DFT results

Co2AlSi2(10-10) surface (P-3m1, #164), 10.2 Å film / MACE-MPA-0 (machine-learned potential) / surface energy σ 2.12 J/m2
MoSeTe (Pm, #6), Sb-for-Te substitution (SbTe) (site 3 of 4), 25% Sb / DFT (LDA) / mean density of states in a window of roughly ±0.4 eV centred on EF 0.454 states/eV per atom
ordered WS0.5Se1.5 (P2/m, #10), free-standing 2D crystal, 1 layer / SevenNet-l3i5+D3(BJ) (machine-learned potential) / energy of cleavage 0.55 J/m2
ordered Mg0.5Cd0.5S0.5Se0.5 (Pmm2, #25), neutral vacancy on the Cd sublattice (VCd), 32-atom cell, from the pure elements / DFT (r2SCAN) / ΔEf 4.16 eV
cerussite (PbCO3) (Pnma), (010) surface, 7.9 Å film / SCAN (remark: doubtful: it includes the strain energy of another functional's geometry) / surface energy σ 0.43 J/m2
GeSi2N4 (Pm, #6), neutral vacancy on the Ge sublattice (VGe) (site 2 of 2), 28-atom cell / DFT (PBE) / average outward relaxation of the first-neighbor shell around the defect 0.055 Å / largest displacement of a host atom 0.171 Å
ZrSnS4 (P2/m, #10), free-standing 2D crystal, 2 layers / PBE+D3(BJ) (remark: doubtful: the gap is so narrow that the bands may be inverted) / hole effective mass mh* harmonically averaged over directions 0.329 m_e
zincite (zinc(II) oxide), (10-10) facet, 11.2 Å film / DFT (PBE) / ionization energy 5.89 eV [observed: ionisation energy = 8 eV ((10-10) face)]
PtPdCo2 (Pmmm) / WC / mean density of states in a window of roughly ±0.2 eV centred on EF 1.226 states/eV per atom / spin polarisation near the Fermi level -70.24 % / maximum atom-resolved spin moment 1.937 μB
MoGeSi (I4mm, #107), W-for-Mo substitution (WMo), 1 in 9 / DFT (PBEsol) / substitutional energy 0.54 eV
InCu3O2 (R-3m, #166) / SevenNet-l3i5 (machine-learned potential) / G_Hill 10.95 GPa / E_VRH 30.75 GPa / elastic constant C11 72.99 GPa / elastic constant C12 53.48 GPa / elastic constant C13 40.67 GPa / elastic constant C33 66.85 GPa
HfNi2Si2(100) surface (I4/mmm, #139), 5.6 Å film / DFT (PBE) / work function 4.61 eV
VNbO4 (I41md, #109) / DFT (PBEsol) / ΔHf -2.62 eV/atom
TaNbO5 (P2/m, #10) / DFT (LDA) / a 5.588 Å / b 3.503 Å / unit-cell edge length c 11.75 Å / conventional unit cell angle β 90.00 °
L12 PdPt3, Cd-for-Pd substitution (CdPd), 25% Cd / DFT (PBEsol) (remark: doubtful) / mean density of states in a window of roughly ±0.4 eV centred on EF 1.302 states/eV per atom
Cd3ZnSe4 (P-43m), In substituting for Zn, 1 in 4 / PET-OMAD-S+D3(BJ) (machine-learned potential) / substitutional energy 0.49 eV